The (10-10) surface of Hf6PtSe2 (P-62m) (19.2 Å film) was studied in r2SCAN+SOC, where its density of electronic states g(E) within roughly 0.2 eV on either side of the Fermi level equals 0.638 states/eV per atom. Within DFT (r2SCAN), Ir$_5$InAl$_4$ (P4/mmm) is found to have a ΔE$_f$ of -0.9 eV/atom. Within DFT (PBEsol), TiPt2Cu (P4/mmm) is found to have a ΔE$_f$ of -0.7 eV/atom. A neutral Se-site vacancy ($\mathrm{V_{Se}}$) (next to 6 In) in In$_5$GaTe$_4$Se$_2$ (P3m1) (36-atom supercell, referenced to the pure elements) was studied in DFT (r2SCAN), where its energy of formation equals 1.4 eV. Within AM05, Cu$_2$ZnGa$_2$Se$_5$ (Cm) is found to have a theoretical E$_{gap}$ of 0.0 eV. Within sX-LDA, Ba4SiGe7 (R3) (remark: doubtful: it includes the strain energy of another functional's geometry) is found to have a formation energy referenced to the P4332 phases of BaSi$_2$ and BaGe$_2$ of 1.931 meV/atom. Within DFT (LDA), a neutral Ga interstitial ($\mathrm{Ga_{i}}$) in GaAlAs$_2$ (Pm) (48-atom supercell, referenced to the pure elements) (remark: doubtful: it includes the strain energy of another functional's geometry) is found to have an energy of formation of 2.4 eV. A (110)-oriented film of Pd$_2$Au$_8$Ag (thickness ≈ 8 Å, indices referred to the ordered cell, Ni substituted for the outermost Au) was studied in DFT (r2SCAN) (remark: doubtful), where its E$_{vac}$ − E$_F$ equals 4.8 eV. A neutral O-site vacancy ($\mathrm{V_{O}}$) (next to 1 Ta) in Sr$_2$TaO$_4$ (I4/mmm) (35-atom simulation cell) was studied in DFT (PBEsol), where its maximum change in position of a host atom equals 0.214 Å. Within vdW-DF2, In7PbO12 (P1) (middle pair) (remark: doubtful: it includes the strain energy of another functional's geometry) is found to have a pair binding energy (negative = bound) of -0.093 eV. A neutral Pt-on-Cu antisite defect ($\mathrm{Pt_{Cu}}$) (next to 3 Cu and 5 Pt) in Y$_2$Pt$_5$Cu$_5$ (Pmmm) (24-atom supercell, referenced to the pure elements) was studied in SevenNet-0 (machine-learned potential), where its energy of formation equals -0.3 eV. Within DFT (r2SCAN), the (1 0 0) surface of plutonium (Fddd) (slab thickness = 9.6 Å) is found to have an average nearest-neighbor distance ⟨d$_{NN}$⟩ of 2.373 Å, a height difference between the highest and lowest nuclei in the film of 8.772 Å and a minimum interatomic distance of 2.362 Å. Within HSE06@PBE, a nanosheet of beta-indium(II) selenide (layer count 2) is found to have an E$_{vac}$ − E$_{CBM}$ of 4.3 eV. In experiments on InSe (layered, R3m), the electron affinity is 4.45 eV (few layers). The (1 0 0) surface of KRh$_2$P$_2$ (I4/mmm) (slab thickness = 3.9 Å) was studied in DFT (r2SCAN), where its density of electronic states g(E) within roughly 0.2 eV on either side of the Fermi level equals 0.814 states/eV per atom. Within DFT (r2SCAN), K$_2$PdNiH$_6$ (P$\bar{3}$m1) is found to have a density of electronic states g(E) within roughly 0.4 eV on either side of the Fermi level of 0.094 states/eV per atom. Cu$_4$Ge$_2$Te$_3$Se$_3$ (P1) was studied in DFT (PBEsol), where its volume per atom equals 24 A^3/atom. Within HISS, MgVO$_3$ (Cmcm) (remark: doubtful) is found to have a theoretical width of the largest electronic gap close to E$_F$ of 5.391 eV. A (101) film of Ti2Pd (about 12 Å thick, with Hf for the outermost Ti) was studied in HISS, where its theoretical E$_{gap}$ equals 0.0 eV. The (110) surface of V3Cr2Ru (P4/mmm) (8.2 Å film) was studied in hybrid DFT (HSE06), where its density of electronic states g(E) within roughly 0.2 eV on either side of the Fermi level equals 0.612 states/eV per atom. A neutral S-on-Se antisite defect ($\mathrm{S_{Se}}$) (site 1 of 2) in Cd$_6$SSe$_5$ (P31m) (36-atom supercell, referenced to the pure elements) was studied in SevenNet-l3i5+D3(BJ) (machine-learned potential), where its energy of formation equals -0.2 eV. The (10-10) surface of Y3PdZn3Si2 (P-62m) (5.9 Å film) was studied in hybrid DFT (HSE06), where its E$_{vac}$ − E$_F$ equals 3.1 eV. Within PET-OMAD-S (machine-learned potential), TiNbMo$_5$ (Fmm2) is found to have a ΔE$_f$ of 0.0 eV/atom. Within TPSS, Ta$_2$W$_4$CN$_5$ (P3m1) is found to have a density of electronic states g(E) within roughly 0.4 eV on either side of the Fermi level of 0.336 states/eV per atom. Within rVV10, a nanosheet of uranyl metaborate (C2) (layer count 3) is found to have an E$_{vac}$ − E$_{CBM}$ of 5.9 eV.